Q: What does PBEsol give for WMo3P6As2 [Cm]?
A: The volume is 14.9 Å^3/atom.

Q: What does PET-MAD-S 1.6 (machine-learned potential) give for HgCd₂S₂Te [#44]?
A: The volume is 28.5 Å^3/atom.

Q: What does r2SCAN give for BiLiS [#11]?
A: The volume is 24.9 Å^3/atom.

Task: estimate the HSE06 result for Al₂Ag₂STe₃ [#5].
Answer: volume 28.2 Å^3/atom

Task: estimate the HSE06 result for AlCo₃ [#139] (remark: doubtful).
Answer: volume 12.0 Å^3/atom

Q: What does N12 give for MgBa₂S₂I₂ [#139]?
A: The volume is 31.1 Å^3/atom.

Q: What does PBEsol give for Sc5S2 [C2/c]?
A: The volume is 19.4 Å^3/atom.

Q: What does r²SCAN+D3(BJ)-ATM give for YBr₃ [#148]?
A: The volume is 35.0 Å^3/atom.

Task: estimate the PBEsol result for Pd₃NiZrHf₂As₄ [#8].
Answer: volume 19.0 Å^3/atom

Task: estimate the PET-OMat-S (machine-learned potential) result for AlZn [#129].
Answer: volume 15.8 Å^3/atom

Task: estimate the optB86b-vdW result for SnTe2 [P-3m1].
Answer: volume 31.1 Å^3/atom

Q: What does PET-MAD-S 1.6 (machine-learned potential) give for Rh [#166]?
A: The volume is 13.8 Å^3/atom.
Measurements on Rh (Fm-3m) find a volume of 13.75 Å³/atom (diffraction).

Task: estimate the r2SCAN result for Nb₂Lu₅LaO₁₄ [#12].
Answer: volume 12.9 Å^3/atom

Task: estimate the PET-OMAD-S (machine-learned potential) result for In₂AgPTe₂ [#119].
Answer: volume 30.3 Å^3/atom

Q: What does PBEsol give for SrAsP₂ [#2]?
A: The volume is 22.8 Å^3/atom.

Q: What does PET-OMat-S (machine-learned potential) give for Ge3C [Imm2]?
A: The volume is 18.0 Å^3/atom.

Task: estimate the PBEsol result for La₄PS₃ [#139].
Answer: volume 25.0 Å^3/atom

Q: What does PBEsol give for Ba2SbSnP [P21/m] (remark: doubtful: it relaxed to a cell whose proportions differ from the given one's by over 8%)?
A: The volume is 36.5 Å^3/atom.

Q: What does r2SCAN give for Co₃SiGe₃ [#8]?
A: The volume is 13.4 Å^3/atom.

Q: What does MACE-MPA-0 (machine-learned potential) give for Ca₂B₂SiO₇ [#113]?
A: The volume is 10.5 Å^3/atom.
Experiment gives it a volume of 10.19 Å³/atom (diffraction).

Task: estimate the r2SCAN result for Mn₆SiGe₃ [#160].
Answer: volume 14.6 Å^3/atom

Q: What does r2SCAN give for Co2PtAl3 [P4/mmm]?
A: The volume is 12.3 Å^3/atom.

Task: estimate the HSE06 result for PbSn [#119].
Answer: volume 29.6 Å^3/atom

Q: What does HSE06 give for Co₂WMnTi₈ [#12]?
A: The volume is 14.7 Å^3/atom.

Q: What does MACE-MPA-0 (machine-learned potential) give for BaCu2O2 [I41/amd]?
A: The volume is 16.9 Å^3/atom.
As measured, it has a volume of 16.48 Å³/atom (diffraction).

Task: estimate the r2SCAN result for L12 Pd₃Ti.
Answer: volume 14.8 Å^3/atom
Experimentally, Pd3Ti (Pm-3m) has a volume of 13.94 Å³/atom (diffraction).

Q: What does r2SCAN give for WTa₂C₃ [#139]?
A: The volume is 10.9 Å^3/atom.

Q: What does rev-vdW-DF2 give for In₂ZnS₄ [#8]?
A: The volume is 23.1 Å^3/atom.
In experiments on In2ZnS4 (R3m), the volume is 22.90 Å³/atom (diffraction).

Q: What does HSE06 give for Ca2Pb2TeS3 [I4/mmm]?
A: The volume is 27.3 Å^3/atom.

Q: What does SevenNet-l3i5 (machine-learned potential) give for USbS [#129]?
A: The volume is 23.3 Å^3/atom.

Q: What does LDA give for Sn₂In₆Mg [#164]?
A: The volume is 24.8 Å^3/atom.

Task: estimate the r²SCAN+SOC result for LiAg4Zn4 [I4/mmm].
Answer: volume 15.3 Å^3/atom